Computed values

According to HSE06@PBE, K2SeBr6 [Fm-3m] has a calculated smallest direct gap of 2.987 eV.

At the HSE06@PBE level, SrSnF4 [R-3m] shows a calculated smallest direct gap of 5.077 eV.

At the HSE06@PBE level, Mg6CdZnO8 [Cmmm] shows a calculated smallest direct gap of 3.845 eV.

At the PBEsol+D3(BJ) level, wurtzite GaAs shows a calculated smallest direct gap of 0.599 eV. As measured, GaAs (F-43m) has a band gap of 1.43 eV (bulk).

According to DFT-HSE06, a sheet of ZrSnS4 (+2% uniaxial strain in its plane, at right angles to a shortest lattice vector) has a calculated smallest direct gap of 1.715 eV.

At the DFT-PBE level, TiSiO4 [Cmmm] (+1% biaxial strain in the (001) plane) shows a calculated smallest direct gap of 1.129 eV.

At the HSE06@PBE level, PbFCl [P4/nmm] (using the BaFCl cell parameters) shows a calculated smallest direct gap of 4.239 eV. As measured, unstrained PbFCl (P4/nmm) has a band gap of 5.2 eV (single crystal, reflection spectroscopy).

At the PBE+D3(BJ) level, InGaAl2S6 [Pm] shows a calculated smallest direct gap of 1.483 eV.

According to PBE0@PBE, CdGe2I6 [P-3m1] (+3% biaxial strain in the (0001) plane) has a calculated smallest direct gap of 3.356 eV.

At the DFT-PBE level, Al2CS [P3m1] ((11-20) in-plane biaxial strain of -2.4%) shows a calculated smallest direct gap of 2.309 eV.

According to DFT (LDA), gamma-InSe (-3% strain along the [0001] axis, no transverse cell relaxation) (remark: doubtful: the gap is so narrow that the bands may be crossed or inverted) has a calculated smallest direct gap of 0.167 eV. As measured, unstrained InSe (rhombohedral, R3m) has a smallest direct gap of 1.35 eV.

At the HSE06@PBE level, ZnCdIn4Se8 [C2] (-0.5% uniaxial deformation along [001]) shows a calculated smallest direct gap of 1.729 eV.

At the PBE+D3(BJ) level, SiO2 [Pna21] shows a calculated smallest direct gap of 5.813 eV. Experimentally, SiO2 (P42/mnm) has an optical gap of 8.75 eV (single crystal, 290 K, optical absorption threshold).

According to DFT-HSE06, Na2TiCl6 [Fm-3m] has a calculated smallest direct gap of 3.319 eV.

At the mBJ level, AlBNP [P-6m2] shows a calculated smallest direct gap of 0.816 eV.

At the PBE+D3(BJ) level, Zn2Sn3O8 [C2/m] (at 4.5 GPa) shows a calculated smallest direct gap of 1.307 eV.